fluorite-type CoSi2 [Fm-3m], (110) surface, 7.5 Å film / PW91 (remark: doubtful: it includes the strain energy of another functional's geometry) / E_surf 1.66 J m⁻²
Ge3Si3N8 [C2], B substituting for Si (site 2 of 2), 1 in 6 / WC / total spin moment m_s of the cell 0.998 μB / maximum atom-resolved spin moment 0.131 μB
LaFe4Sb12 [Im-3], Co substituting for Fe, 25% Co / r²SCAN / total spin moment m_s of the cell 0.099 μB / maximum atom-resolved spin moment 0.105 μB
ordered W0.5Mo0.5Ge0.5Si1.5 [Amm2, no. 38] / GGA-PBE / cell volume per atom 14.1 Å^3/atom
lonsdaleite (C), (0001) facet, H-terminated 6.2 Å slab / GLLB-SC / computed smallest direct gap 5.904 eV; vs experiment: bulk C (diamond, Fd-3m): smallest direct gap 7.02 eV (single crystal, 295 K, type IIb, optical)
Ni2Pd [I4/mmm, no. 139] / MEAM (force field) / cell volume per atom 12.4 Å^3/atom
Ge3Si2Sn [P3m1, no. 156], S_{Ge} center (next to 1 Ge and 3 Sn), 1 out of 12 / DFT-LDA / substitution energy 0.24 eV
InN [F-43m, no. 216], (110) facet, 10.6-Å-thick slab / GGA-PBEsol / EA 4.86 eV; vs experiment: InN (P63mc): electron affinity 5.8 eV (approximate)
Ba2HfO4 [I4/mmm, no. 139], (001) facet, 13.6-Å-thick slab / GGA-PBE / computed smallest direct gap 2.921 eV
1T-HfS2, ε_biaxial = +3%, strain plane (0001) / PBE+D3(BJ) / a 3.706 Å / lattice constant c 5.729 Å; vs experiment: unstrained HfS2 (1T, P-3m1): a = 3.63, c = 5.854 Å
Al4Sr [I4/mmm, no. 139], (100) facet, 11.0-Å-thick slab / GGA-PBEsol / workfunction 3.73 eV; vs experiment: Al4Sr (body-centred tetragonal, I4/mmm): work function 3.05 eV (film, (001) face, UPS secondary electron cutoff)
TaWS2Se2 [P3m1], Sb substituting for S (next to 3 Ta), 1 in 8 / PBE+D3(BJ) / a 3.268 Å / lattice constant c 12.74 Å / average nearest-neighbor distance at the 3-coordinate dopant site 2.871 Å / change in cell volume per atom 1.513 %